DFT results

crystal  space group  system  method  remark  result  measured
HfNi6Al  #123  -  PET-OMat-S (machine-learned potential)  -  formation enthalpy -0.49 eV atom⁻¹  -
Na2PbI4  #65  biaxial ε∥ = +2.4%, (001) plane  DFT (r2SCAN)  -  average volume per atom 40.5 Å³ per atom  -
ordered Cd0.5Zn0.5S  #160  ε_[0001] = -0.8%, uniaxial  AM05  -  E_strained − E_unstrained 0.388 meV atom⁻¹; σ (uniaxial, tension positive) -0.720 GPa  -
ilmenite-type MgGeO3  #148  -  mBJ  -  calculated band gap 6.00 eV  MgGeO3 (Pbca): optical gap 5.68 eV (polycrystal, 295 K, diffuse reflectance)
HfZrO4  Pmn21  -  DFT-LDA  -  calculated band gap 3.08 eV  -
rutile SnO2  -  -  PET-OMat-S (machine-learned potential)  -  lattice thermal conductivity at 300 K, averaged over x, y and z 33.67 W/mK; lattice contribution to the thermal conductivity normal to the c axis at 300 K 27.78 W/mK; c-axis lattice thermal conductivity at 300 K 45.45 W/mK; direction-averaged lattice contribution to the thermal conductivity at 300 K with every element isotopically pure 35.41 W/mK  thermal conductivity 30.4 W/(m K) (328 K), thermal conductivity 55 W/(m K) (rutile, in the basal plane), thermal conductivity 98 W/(m K) (along c, 300 K)
InSnSb  #156  ε_[0001] = -1.5%, uniaxial  DFT (r2SCAN)  -  DOS within ~0.2 eV of EF 0.370 states/eV per atom  -
W3Nb  #63  -  DFT (PBEsol)  -  electron-phonon resistivity at 300 K 4.2 uOhm cm  -
SrP3  #12  -  hybrid DFT (HSE06)  -  ⟨dNN⟩ (Sr site, 10-fold coordination) 3.286 Å  -
SnB2O3H2  #157  -  DFT (r2SCAN)  -  one-third of the trace of the high-frequency dielectric tensor 4.081; orientationally averaged refractive index in the long-wavelength limit 2.020; refractive index difference ne − no 0.034  -
BaAg3Ga  #107  -  DFT (r2SCAN)  without LO-TO splitting  maximum zone-center phonon frequency (no LO-TO splitting) 171 cm⁻¹  -
wurtzite BN  -  ε_[1-100] = -1.2%, uniaxial  GFN1-xTB (tight binding)  -  average volume per atom 5.9 Å³ per atom  unstrained BN (F-43m): volume 5.91 Å³/atom (diffraction)
La2AsSe  R-3m  -  DFT (PBEsol)  -  C13 57.38 GPa; C33 104.0 GPa; C44 61.55 GPa; ħω_p (directional average) 4.266 eV; ħω_p,ab 4.240 eV; intraband plasma energy for polarisation parallel to the c axis 4.317 eV  -
TlNbO3  #99  -  TASK  doubtful: the result may owe much to the strain of another method's geometry  calculated Eg^dir 3.714 eV  -
Pb2STe  R-3m  -  PET-OMAD-S (machine-learned potential)  -  softest optical mode frequency at q = 0 (negative if unstable) 33.36 cm⁻¹  -
Cd2Zr3O8  #12  ε_[001] = -0.8%, uniaxial  DFT-LDA  -  calculated Eg^dir 3.268 eV  -